Calculated properties

* ReSeTe in P1̄, no. 2: rev-vdW-DF2 electron effective mass 1.67 m0
* Pt₃PdGe₂ in Pmc2₁, no. 26, neutral point defect Pd_Ge (next to 4 Pd and 5 Pt), 24-atom cell: MS0 electronic density of states near the Fermi level (within about 0.4 eV) 0.441 states/eV per atom
* TaNa₃S₄ in I4̄2m, no. 121, (100) surface, 15.4 Å film: HISS (remark: doubtful: it includes the strain energy of another functional's geometry) surface energy 0.4 J/m²
* V₅Ba₂O₉ in P4/mmm, no. 123, point defect N_O (site 4 of 4), 1 in 18: DFT-HSE06 electronic density of states near the Fermi level (within about 0.4 eV) 0.141 states/eV per atom
* Hf2TaNi in P4/mmm: DFT-PBEsol minimum optical phonon frequency ω_min at the Γ point (imaginary modes negative) 91.50 1/cm
* SrCo2N2 in I4/mcm, (100) surface, 9.0 Å film: DFT-r2SCAN average nearest-neighbor distance 1.946 angstrom, geometric slab thickness excluding atomic radii 7.710 angstrom, min. internuclear distance 1.722 angstrom
* MoIr7 in Fm-3m, Pd substituting for Ir (next to 12 Ir), 1 in 28: DFT-r2SCAN substitution energy 0.3 eV
* Pd₃V in Pm3̄m, no. 221: DFT-PBEsol V/N 14 A^3/atom; vs experiment: Pd3V (I4/mmm): volume = 14.34 Å³/atom (diffraction)
* La3Ag2Zn in P4/mmm, (101) surface, 10.6 Å film: DFT (LDA) electron work function 3.3 eV
* Ru4FeGa5 in P4/mmm: MACE-MPA-0 (machine-learned potential) ΔHf -0.3 eV/atom
* SrN₆ in Fddd, no. 70, point defect Si_N (3-fold site), 1 in 36: DD-RSH-CAM calculated gap between the highest occupied and lowest unoccupied levels 3.173 eV, total magnetic moment per cell 1 Bohr magnetons, highest spin magnetic moment among all atomic sites 0.332 Bohr magnetons
* TaCo2Al5 in I4/mmm, neutral Co vacancy, 40-atom cell, from the pure elements: r²SCAN+rVV10 formation enthalpy 1.3 eV
* Sc₄Y₂Ge₃O₂ in I4/mmm, no. 139, point defect Si_Ge (9-fold site), 8.33% Si: DFT-r2SCAN electronic density of states near the Fermi level (within about 0.4 eV) 0.491 states/eV per atom
* Ca3AuSn3Ge2 in P31m, neutral Ge vacancy, 27-atom cell, from the pure elements: DFT-PBEsol formation enthalpy 0.7 eV
* Al₂InBP₄ in Pm, no. 6, neutral point defect V_P (site 4 of 4), 32-atom cell, from the pure elements: DFT (LDA) (remark: doubtful: it includes the strain energy of another functional's geometry) formation enthalpy 2.0 eV
* Zn₃CuSc₃Si₂ in P6̄2m, no. 189: vdW-DF-cx V/N 16 A^3/atom
* LiLa2CuO2S2 in P-4m2, Cd substituting for Cu, 1 in 4: DFT-r2SCAN substitution energy 1.7 eV
* NbScO₄ in C2/m, no. 12: DFT-HSE06 cell parameter a 12.85 angstrom, cell length b 3.890 angstrom, unit-cell parameter c 6.830 angstrom
* NbRuO₄ in I4₁md, no. 109, (110) surface, 9.6 Å film: DFT-r2SCAN total magnetic moment per atom 0.2 μB/atom
* C15 ScAl2 in Fd-3m, Cd substituting for Al, 1 in 16: DFT-r2SCAN substitution energy 0.8 eV
* NiCo₂Fe in P3m1, no. 156, point defect Zn_Co (site 2 of 6), 16.7% Zn: DFT-r2SCAN electronic density of states near the Fermi level (within about 0.4 eV) 0.757 states/eV per atom, degree of spin polarisation around EF -63.07 %, total magnetic moment per cell 18.91 Bohr magnetons, highest spin magnetic moment among all atomic sites 2.802 Bohr magnetons
* MoGeO4 in I41md: DFT-r2SCAN electronic density of states near the Fermi level (within about 0.4 eV) 0.150 states/eV per atom, degree of spin polarisation around EF 95.84 %
* SnGa₄In₃Ba₂ in P4̄m2, no. 115, neutral point defect V_Ga (site 3 of 3), 30-atom cell: DFT-r2SCAN electronic density of states near the Fermi level (within about 0.4 eV) 0.339 states/eV per atom
* PdTaTe₅ in Cmcm, no. 63: PET-OMAD-S (machine-learned potential) (remark: doubtful: it includes the strain energy of another functional's geometry) ΔHf -0.3 eV/atom
* HgZn4Te5 in I-4m2, (100) surface, 8.7 Å film: DFT-HSE06 average nearest-neighbor distance 2.633 angstrom, geometric slab thickness excluding atomic radii 7.176 angstrom, min. internuclear distance 2.603 angstrom
* AlB2-type TiB₂ in P6/mmm, no. 191, (101̄1) surface, 6.1 Å film: SevenNet-0 (machine-learned potential) surface energy 2.6 J/m²
* Sn3Ge7Si2 in P3m1: SCAN+rVV10 (remark: doubtful) electronic density of states near the Fermi level (within about 0.4 eV) 0.170 states/eV per atom
* A15 IrNb₃, point defect Co_Ir, 1 in 8: DFT-PBEsol electronic density of states near the Fermi level (within about 0.4 eV) 0.802 states/eV per atom
* K3ScV2O8 in P-3m1, Ba substituting for K (12-fold site), 16.7% Ba: r²SCAN+rVV10 total magnetic moment per cell 1 Bohr magnetons, highest spin magnetic moment among all atomic sites 0.274 Bohr magnetons
* ilmenite-type ZnSiO₃, point defect Au_Si, 1 in 8: r²SCAN+D3(BJ)-ATM total magnetic moment per cell 1 Bohr magnetons, highest spin magnetic moment among all atomic sites 0.368 Bohr magnetons
* Cu₂Ag₃Co in C2/m, no. 12, (110) surface, 10.3 Å film: r²SCAN+rVV10 electronic density of states near the Fermi level (within about 0.2 eV) 0.347 states/eV per atom, degree of spin polarisation around EF -21.35 %, highest spin magnetic moment among all atomic sites 2.008 Bohr magnetons
* SnAg₆Sr₂ in P3̄m1, no. 164, (101̄0) surface, 10.3 Å film: vdW-DF2 calculated E_gap 0.0 eV